First-principles data

alpha-V2O5, Mg_V defect, 1 in 8; DFT (PBEsol) (remark: doubtful: the cell's symmetry or starting geometry may have kept it from a lower structure); theoretical largest gap near E_F 0.656 eV; theoretical gap between the highest occupied and lowest unoccupied levels 0.201 eV [expt.: undoped V2O5 (Pmmn): optical gap = 2.31 eV (powder, diffuse reflectance)]
tetragonal Al2NiRu (space group P4/mmm); DFT (r2SCAN); a-axis lattice constant 4.073 Å; c 3.013 Å; volumetric mass density 7.102 g cm⁻³; average nearest-neighbor distance ⟨d_NN⟩ 2.533 Å; mean interatomic distance between nickel and its 8 nearest neighbouring atoms 2.533 Å
monoclinic AgWSr2O6 (space group C2/m), Ca_Sr defect, 1 in 6; r²SCAN+D3(BJ)-ATM; density of states within about 0.4 eV of the Fermi energy 0.222 states/eV per atom
monoclinic Ca6Sr2SiGe3 (space group Pm); DFT (r2SCAN); direction-averaged hole mass m_h (harmonic mean) 0.434 m_e; energy of mixing ΔE_mix (reference states: SrCa3Ge2 and SrCa3Si2, both in space group Pmc21) 0.220 meV atom⁻¹
orthorhombic Co2YLa (space group Amm2), Y_La^0 defect, 28-atom cell; hybrid DFT (HSE06); density of states within about 0.4 eV of the Fermi energy 0.552 states/eV per atom
NbNi9Cu2 (space group P4/mmm), V substituting for Nb, 1 in 4; DFT (PBEsol); density of states within about 0.4 eV of the Fermi energy 1.185 states/eV per atom; spin polarisation near the Fermi level -34.44 %; M_tot per cell 11.09 μB; largest local magnetic moment (spin contribution) 0.560 μB
SnSi6C (space group P3m1), Sb substituting for Sn, 1 in 4; DFT (r2SCAN); density of states within about 0.4 eV of the Fermi energy 0.123 states/eV per atom
tetragonal Cd4MgS3Te2 (space group I-4m2), V_S^0 defect (site 1 of 2), 30-atom cell; DFT (r2SCAN); average outward breathing displacement of the defect's nearest neighbours -0.387 Å; largest displacement of a host atom 0.640 Å
tetragonal Ga2Rh3V (110) (space group P4/mmm), 4.0 Å film; SevenNet-l3i5 (machine-learned potential); surface energy σ 1.5 J/m²
cubic GaRuMnTa (space group F-43m), Mn_Ru^0 defect, 32-atom cell; DFT (PBEsol); average outward breathing displacement of the defect's nearest neighbours -0.038 Å; largest displacement of a host atom 0.043 Å
trigonal K3H2F (space group P-3m1); vdW-DF3-opt1; average volume per atom 20 Å³ per atom
Mg2VNi9 (space group P4/mmm), Ti substituting for V, 1 in 4; r²SCAN+rVV10 (remark: doubtful: the average over energy may be far from the value at the Fermi level itself, and can even change the other way); density of states within about 0.4 eV of the Fermi energy 0.664 states/eV per atom; spin polarisation near the Fermi level -52.26 %